DFT results

crystal  space group  system  functional  remark  result  expt.
HfTaC<sub>2</sub>  P4/mmm  -  AM05  -  formation energy -0.85 eV/atom  -
KSnO<sub>3</sub>  P4mm  -  WC  -  density of states within about 0.2 eV of the Fermi level 0.970 states/eV per atom  -
Pb<sub>2</sub>TiTaO<sub>6</sub>  Pmm2  at 1.5 GPa  DFT (PBE)  -  calculated band gap 0.00 eV  -
HfS<sub>3</sub>  P2<sub>1</sub>/m  -  LDA (VWN)  -  calculated smallest direct gap 0.971 eV  HfS3 (monoclinic ZrSe3-type, P21/m): smallest direct gap 2.3 eV (nanostructure, UV-vis-NIR absorption)
Mg<sub>2</sub>CdZnSe<sub>4</sub>  R-3m  -  DFT (PBE)  -  calculated band gap 0.49 eV  -
Zn<sub>3</sub>InAlO<sub>6</sub>  R3m  -  DFT (PBEsol)  doubtful: the gap is so narrow that the bands may be inverted  hole mass (harmonic mean over directions) 0.532 m_e  -
AgNbS<sub>3</sub>  R3c  -  r2SCAN meta-GGA  -  formation energy -0.68 eV/atom  -
K3TaO8  I-42m  -  DFT (PBEsol)  -  electron effective mass 1.47 m_e  -
Cs<sub>2</sub>SnBr<sub>6</sub>  Fm-3m  lattice parameters set to Cs<sub>2</sub>SnI<sub>6</sub> values  DFT (PBE)  doubtful  hole mass (harmonic mean over directions) 2.648 m_e  -
Al<sub>4</sub>P<sub>2</sub>AsSb  P-42m  -  DFT (PBE)  -  hole mass (harmonic mean over directions) 0.248 m_e; shear modulus (Hill average) 39.39 GPa; Young's modulus (Hill average) 99.11 GPa; elastic constant C11 105.0 GPa; elastic constant C12 50.17 GPa  -
InAlO3  I4/mcm  on the lattice of LaAlO3  HSE06@PBE  -  calculated smallest direct gap 1.430 eV  -
Fe  Fm-3m  -  SCAN  -  density of states within about 0.2 eV of the Fermi level 0.932 states/eV per atom; mean Fermi velocity 3.540 10⁵ m/s; spin polarisation near the Fermi level -54.81 %  -
WC-type NbN  -  -  r2SCAN meta-GGA  -  density of states within about 0.2 eV of the Fermi level 0.084 states/eV per atom; energy relative to the I41md structure -34.55 meV/atom  -
HgMnHfF<sub>7</sub>  Cmcm  -  PBE+U  -  lattice constant a 6.773 Å; lattice constant b 10.91 Å; lattice constant c 8.238 Å  -
GeSSe  P3m1  -  PBE+D3(BJ)  -  shear modulus (Hill average) 22.45 GPa; Young's modulus (Hill average) 56.54 GPa; elastic constant C11 128.9 GPa; elastic constant C12 42.44 GPa; elastic constant C13 16.12 GPa; elastic constant C33 32.63 GPa  -
MgGeN<sub>2</sub>  R3m  at 5 GPa  PET-OMAD-S (machine-learned potential)  -  volume 11.6 Å³/atom  -
NaLiHgTe<sub>2</sub>  P-4m2  -  PBE0  -  calculated band gap 1.80 eV  -
Sr<sub>2</sub>Pb<sub>2</sub>O<sub>3</sub>S  Fmm2  -  DFT-LDA  doubtful: it includes the strain energy of another functional's geometry  formation energy -1.87 eV/atom  -
Al<sub>3</sub>GaAs<sub>4</sub>  P-43m  -  DFT (PBEsol)  doubtful  static dielectric constant 12.6  -
BiSbSe<sub>2</sub>Te  -  two-dimensional crystal, uniaxially strained by +1% along a shortest lattice vector  RPBE  -  ionization potential 5.27 eV  -
Co<sub>4</sub>PtNi<sub>2</sub>Al  R-3m  -  WC  doubtful: it includes the strain energy of another functional's geometry  formation energy -0.02 eV/atom  -
TiCoPtAl  Pmmm  -2.4% biaxial strain in the (001) plane, other dimensions held  MACE-MPA-0 (machine-learned potential)  -  energy relative to the unstrained cell 22.37 meV/atom; mean in-plane stress, positive in tension -11.64 GPa  -
MoVTe<sub>2</sub>Se<sub>2</sub>  P3m1  +1.5% (0001) biaxial strain, out-of-plane dimension fixed  DFT-LDA  -  density of states within about 0.2 eV of the Fermi level 0.334 states/eV per atom; spin polarisation near the Fermi level -41.44 %; largest spin moment on one atom 0.864 μB; energy relative to the unstrained cell 5.598 meV/atom; mean in-plane stress, positive in tension 2.662 GPa  -
B2 YAu  -  -  DFT (PBEsol)  -  bulk modulus 96 GPa  -
TaNbO<sub>5</sub>  I4mm  -  DFT (PBEsol)  doubtful  hole mass (harmonic mean over directions) 1.463 m_e  -
MnP-type NiSi  Pnma  -3% biaxial strain in the (010) plane  DFT (PBEsol)  -  energy relative to the unstrained cell 13.06 meV/atom; mean in-plane stress, positive in tension -5.652 GPa  -
SnSiC<sub>2</sub>  Pmm2  -  DFT (PBEsol)  -  volume 14.7 Å³/atom  -
Pb2Sn4Se3Te3  P2/m  -3.6% biaxial strain in the (001) plane  LAK  -  volume 31.5 Å³/atom  -
TlBiS<sub>2</sub>  R-3m  -  BLYP  -  calculated band gap 0.64 eV  band gap 0.4 eV
GeSnO<sub>4</sub>  Pmn2<sub>1</sub>  -  DFT-LDA  -  electron effective mass 0.17 m_e  -
BaSr<sub>2</sub>Nb<sub>3</sub>O<sub>9</sub>  P4/mmm  -  DFT (PBE)  -  volume 13.7 Å³/atom  -
CaMgCl<sub>4</sub>  C2/m  +1% [010] uniaxial strain  PET-OMAD-S+D3(BJ) (machine-learned potential)  -  energy relative to the unstrained cell 0.362 meV/atom; uniaxial stress, positive in tension 0.492 GPa  -